Within BEEF-vdW, quaternary Heusler VFeCoSi is found to have a total magnetic moment per atom of 0.49 μB per atom. In the lab, VFeCoSi (alloy, Fm-3m) shows a saturation moment per atom of 0.525 μB (film, 10 K, saturation magnetisation).